First-principles data

crystal, space group, case, functional, remark, result, experimental value
Ba2ZrTiO6, Pmm2, -, PBE, -, mean atomic volume 14.3 A^3/atom, -
TaNbCSi, R3m, -, r2SCAN, -, electronic density of states near the Fermi level (within about 0.2 eV) 0.641 states/eV per atom; average band velocity magnitude at EF 5.020 10⁵ m/s, -
bismuth antimonide (BiSb), Fm-3m, -, HSE03, -, calculated band-gap energy 0.00 eV, -
Cu4SnSiO8, P2/m, -, r2SCAN, -, electronic density of states near the Fermi level (within about 0.4 eV) 0.493 states/eV per atom, -
CdMg5O6, -, sheet, PBEsol, -, average nearest-neighbor distance ⟨dNN⟩ 1.985 Å; out-of-plane distance between the outermost atoms 1.119 Å; a-axis length 4.018 Å; lattice constant b 11.64 Å; average Mg-site bond length (4 nearest neighbors) 2.009 Å, -
BaHg, Pm-3m, -, optB86b-vdW, -, calculated band-gap energy 0.00 eV, "band gap 0 eV (CsCl type, a metal, no gap)"
3R-molybdenum diselenide, R3m, "-3% (0001) biaxial strain, out-of-plane dimension fixed", LDA, -, lowest ω_opt(Γ) (< 0 if imaginary) 176.0 cm-1, -
ilmenite-type GeMnO3, R-3, -, PBEsol, not the ground state, mean atomic volume 10.4 A^3/atom, GeMnO3 (Pbca): volume 12.20 Å³/atom (diffraction)
VSeO4, P21/c, magnetic moments reversed on every other (010) plane, AM05+U, -, largest local spin magnetic moment μ_spin 1.051 μ_B, -
Ni2Cu2InGa, P-6m2, -, MACE-MPA-0 (machine-learned potential), -, mean atomic volume 13.7 A^3/atom, -
BaTiGe, P4/nmm, -, PBE, -, calculated density 4.415 g/cc; average nearest-neighbor distance ⟨dNN⟩ 2.904 Å; a-axis length 4.313 Å; cell parameter along the c axis 10.42 Å; average Ti-site bond length (4 nearest neighbors) 2.635 Å, -
Mg3SSeTe, P3m1, uniaxially strained by -1% along [11-20], CHGNet 0.3.0 (machine-learned potential), -, strain energy per atom 0.197 meV atom⁻¹; axial stress under uniaxial loading (tensile positive) -0.215 GPa, -
silica (SiO2), Pna21, uniaxially strained by -0.75% along [001], PBE, -, a-axis length 5.136 Å; lattice constant b 7.107 Å; cell parameter along the c axis 5.045 Å; calculated density 2.167 g/cc; average nearest-neighbor distance ⟨dNN⟩ 1.626 Å; min. Si–1NN distance 1.626 Å, unstrained SiO2 (hexagonal): density 2650 kg/m³ (298 K)
FeCoB2, P21/m, "+1.6% (001) biaxial strain, out-of-plane dimension fixed", PBE, -, magnetization M 0.26 Bohr magnetons per atom, -
CdIn4As4S, R3m, "+1.5% (10-10) biaxial strain, out-of-plane dimension fixed", r2SCAN, -, strain energy per atom 4.961 meV atom⁻¹; average of the two in-plane principal stresses (tension taken as positive) 1.902 GPa, -
PbVCSn, P3m1, -, PET-OMat-S (machine-learned potential), -, elastic stiffness constant C44 21.44 GPa; Poisson's ratio from the Hill-averaged bulk and shear moduli 0.306; polycrystalline longitudinal sound velocity 3.656 km/s; polycrystalline transverse sound velocity 1.933 km/s; Debye temperature from elastic constants 231.8 K, -